Au4Pd3 (I4/mmm, No. 139) by r2SCAN -> ΔH_f -0.07 eV atom⁻¹
Ti3RhCo2 (P4/mmm, No. 123) by r2SCAN (remark: doubtful) -> magnetization M 0.40 μB/atom
Fe2CoPt2Ni (P4mm, No. 99) by EAM (force field) -> elastic constant C44 96.39 GPa, Poisson's ratio (Voigt–Reuss–Hill average) 0.373, polycrystalline longitudinal elastic wave velocity v_l 4.269 km/s, isotropic aggregate V_S 1.921 km/s, θ_D^el 280.3 K
monoclinic AlNbO4 (C2/m), +2% biaxial strain in the (001) plane by r2SCAN -> cell parameter a 12.38 Å, cell parameter along the b axis 3.842 Å, c 6.418 Å, ρ 4.208 g cm⁻³, mean nearest-neighbour distance 1.869 Å, shortest O nearest-neighbour distance 1.793 Å; vs experiment: AlNbO4 (C2/m): a = 12.156, b = 3.735, c = 6.489 Å (X-ray powder diffraction, on the paper's own axes)
Mg2Pb2SnS5 (R3m), at 2 GPa by r²SCANh -> theoretical direct band gap 1.405 eV
Sr2Au3Ga (Pmm2, No. 25) by r²SCAN+rVV10 (remark: doubtful: it includes the strain energy of another functional's geometry) -> ΔH_f -0.74 eV atom⁻¹
A15 Ti3Ir (Pm-3n, No. 223), +3.6% biaxial strain in the (001) plane by HSE06 -> electronic density of states near the Fermi level (within about 0.2 eV) 0.719 states/eV per atom, strain energy E_s -1.825 meV per atom, mean in-plane stress (negative in compression) 1.588 GPa
CoPt2Ni (P2/m, No. 10), +1.2% biaxial strain in the (001) plane by HSE06 -> atomic volume 14.0 Å³ per atom
N4S5 (P2_1, No. 4) by DD-RSH-CAM -> theoretical direct band gap 2.377 eV
CdLaPt2Al2 (P-3m1, No. 164) by mBEEF -> ΔH_f -0.97 eV atom⁻¹
ScZnGaAl (Pmmm, No. 47) by HSE06 (remark: without LO-TO splitting) -> highest phonon wavenumber at q = 0 (without LO–TO splitting) 319 cm^-1
IrAuIn2 (Pmmm, No. 47) by SOGGA -> electronic density of states near the Fermi level (within about 0.2 eV) 0.402 states/eV per atom, mean magnitude of the group velocity on the Fermi surface 7.210 10⁵ m/s
CsYS2 (P6_3/mmc, No. 194) by HSE06 -> theoretical band gap 3.18 eV
Ca2Zn3Se4Te (Imm2) by r2SCAN -> orientationally averaged electronic relative permittivity ε_r,∞ 5.430, isotropically averaged refractive index n(λ → ∞) 2.330
ilmenite-type lithium metaniobate by PBEsol (remark: without LO-TO splitting) -> highest phonon wavenumber at q = 0 (without LO–TO splitting) 774 cm^-1; vs experiment: highest zone-centre phonon 738 cm⁻¹ (powder, Raman scattering)
InB3P2As2 (Amm2, No. 38) by LDA -> electronic density of states near the Fermi level (within about 0.2 eV) 0.050 states/eV per atom
Ir2ZnGe (Fm-3m, No. 225), on the lattice of Ni2ZnGe by r2SCAN -> electronic density of states near the Fermi level (within about 0.2 eV) 0.340 states/eV per atom, mean magnitude of the group velocity on the Fermi surface 4.399 10⁵ m/s, direction-averaged Drude plasma frequency 5.637 eV, ⟨ρλ⟩ (orientational average) 14.81 10⁻¹⁶ Ω m²
AgYAl (P6_3/mmc, No. 194) by HSE06 -> electronic density of states near the Fermi level (within about 0.2 eV) 0.538 states/eV per atom, VRH shear modulus G 49.56 GPa, aggregate Young's modulus Y (VRH) 121.8 GPa, elastic constant C11 165.4 GPa, elastic constant C12 49.20 GPa, elastic constant C13 42.38 GPa
SrMgS2O8 (P-3m1) by HSE06 -> ΔH_f -2.25 eV atom⁻¹
GeHfO4 (C222_1, No. 20) by TASK (remark: doubtful) -> harmonic mean of the directional hole effective masses 2.827 m_e
MoReS3Te (P3m1, No. 156) by LDA -> electronic density of states near the Fermi level (within about 0.2 eV) 0.395 states/eV per atom
Yb6LuScO2 (Fm-3m, No. 225) by MACE-MPA-0 (machine-learned potential) -> VRH shear modulus G 14.37 GPa, aggregate Young's modulus Y (VRH) 38.84 GPa, elastic constant C11 50.72 GPa, elastic constant C12 40.04 GPa, elastic constant C44 27.15 GPa, Poisson's ratio (Voigt–Reuss–Hill average) 0.351
Cs2SiCl4Br2 (I4/mmm) by PET-MAD-S 1.6 (machine-learned potential) -> atomic volume 31.6 Å³ per atom
As2S3 (Pnma) by optB88-vdW -> atomic volume 22.3 Å³ per atom; vs experiment: As2S3 (P21/c): volume 23.38 Å³/atom (diffraction)
ordered Si0.75Ge0.25S1.5Se0.5 (P1, No. 1) by rVV10 (remark: doubtful: it relaxed to a cell whose proportions differ from the given one's by over 8%) -> harmonic mean of the directional hole effective masses 1.562 m_e, VRH shear modulus G 7.43 GPa, aggregate Young's modulus Y (VRH) 19.58 GPa, maximum zone-centre phonon frequency ω_max of the modelled cell 556.7 cm^-1, ΔH_mix relative to Si2S3Se (Cm) and Ge2S3Se (Cm) 2.694 meV per atom, Poisson's ratio (Voigt–Reuss–Hill average) 0.317
AlB4N5 (I-4m2, No. 119), +1% uniaxial strain along [110] by PBEsol -> strain energy E_s 1.014 meV per atom, stress along the uniaxial loading direction (positive for tension) 5.136 GPa
In3Al3P2Sb4 (P3m1, No. 156) by r²SCAN+SOC -> ΔH_f -0.27 eV atom⁻¹
In2PtAg (P4/mmm, No. 123) by optB88-vdW -> ΔH_f -0.15 eV atom⁻¹
FrKF2 (R-3m, No. 166), -1.2% biaxial strain in the (0001) plane by r2SCAN -> ε_s 7.7
TaPtCuZn (F-43m) by rSCAN (remark: doubtful: it includes the strain energy of another functional's geometry) -> ΔH_f -0.34 eV atom⁻¹
WTiRuNi (Pmmm, No. 47) by r2SCAN -> ρ 11.73 g cm⁻³, mean nearest-neighbour distance 2.638 Å, cell parameter a 3.622 Å, cell parameter along the b axis 3.837 Å, c 3.986 Å, avg. NN distance at the Ti site (12 neighbors) 2.699 Å
RuHCl6 (C2/m, No. 12), at 2 GPa by HSE06 -> maximum site-projected spin moment 1.832 μ_B